Computed values

Crystal, Symmetry, System, Functional, Volume [Å³/atom], expt.
Ac2RuIn, Pmmn, spin-unpolarized, r2SCAN+rVV10, 30.6, -
KLa2Pa2As5, R-3m, -, PBE, 28.7, -
CsSc4Ru2Te, Cmcm, -, PBE, 29.6, -
ZnMoO4·H2O, Fddd, -, r²SCAN, 16.6, -
rock-salt aluminum nitride, -, -, r2SCAN+rVV10, 8.2, AlN (P63mc): volume 10.43 Å³/atom (diffraction)
defect chalcopyrite HgAl2Te4, -, -, r2SCAN+rVV10, 32.1, -
CuIn2Se3Br, Cm, -, r²SCAN, 28.0, -
BaCeN2, P63/mmc, -, r2SCAN+rVV10, 18.2, -
PbBiSbO6, P312, -, r2SCAN+rVV10, 14.1, -
1T-silicon ditelluride, P-3m1, -, r2SCAN+D4, 28.1, -
hexagonal Ni2In, -, -, r²SCAN, 13.6, volume 13.56 Å³/atom (diffraction)
Na2Cd(CO3)2, R-3, -, r²SCAN, 11.5, -
rhombohedral YOF, R-3m, -, r²SCAN, 13.1, volume 13.10 Å³/atom (diffraction)
BaZn2O3, Cmc21, -, r²SCAN, 14.9, -
TiPdPb, F-43m, -, r2SCAN+rVV10, 20.3, -
K10Cd2O7, P-1, -, r²SCAN, 21.6, -
Gd2Ru2Al, C2/c, -, r²SCAN, 20.5, -
TaNiGe, Pnma, -, r²SCAN, 14.0, -
Y2Mg2Nb3B12, R-3m, -, r²SCAN, 10.7, -
Cs2Lu6In9, Cmmm, -, PBE, 32.5, -
UCoGa5, P4/mmm, -, r²SCAN, 17.1, volume 17.21 Å³/atom (diffraction)
lithium beryllium silicate, Pc, -, r²SCAN, 8.8, volume 8.88 Å³/atom (diffraction)
CaMg2Cl6, R-3, -, r2SCAN+rVV10, 23.9, -
Cu3Ga, P63/mmc, -, r²SCAN, 12.1, -
NdNiRuAsP, P4/nmm, -, r²SCAN, 16.4, -
barium metatantalate, P4/mmm, -, r²SCAN, 14.1, -
Lu2AcCu3Si3, P-6m2, -, r²SCAN, 19.1, -
BaInGeH, P-3m1, -, r2SCAN+rVV10, 23.6, -
Th2Ir, P6/mmm, -, r2SCAN+rVV10, 29.6, -
PbHfF8, P4/mmm, -, r2SCAN+rVV10, 13.4, -
PrNi2Si2, I4/mmm, -, r²SCAN, 15.8, volume 15.77 Å³/atom (diffraction)
niobium phosphide, I41md, -, r²SCAN, 16.0, -